Computed values

hybrid DFT (HSE06) predicts that Ta3Nb2Mo (Cmmm) has a volume of 17.5 Å³/atom.

hybrid DFT (HSE06) predicts that TiCu2Ga (P4/mmm) (remark: doubtful: it relaxed to a cell whose proportions differ from the given one's by over 8%) has a volume of 14.1 Å³/atom.

DFT (PBEsol) predicts that GaAl2BN4 (I-42m) (at 3 gigapascals) has a volume of 9.2 Å³/atom.

DFT (r2SCAN) gives WP2 (tungsten diphosphide) (C2/m) (uniaxially strained by -1.5% along [100]) a volume of 14.6 Å³/atom. In experiments on unstrained WP2 (C2/m), the volume is 14.60 Å³/atom (diffraction).

rev-vdW-DF2 gives VPd2Au (P4/mmm) a volume of 15.2 Å³/atom.

r²SCAN+SOC gives Ti3MoSi2 (Fmm2) (uniaxially strained by +1% along [010]) a volume of 15.1 Å³/atom.

r²SCAN+rVV10 gives TiZrVSe6 (R3) a volume of 22.7 Å³/atom.

optB86b-vdW predicts that Nb2Pd (I4/mcm) (-1.6% (001) biaxial strain) has a volume of 16.9 Å³/atom.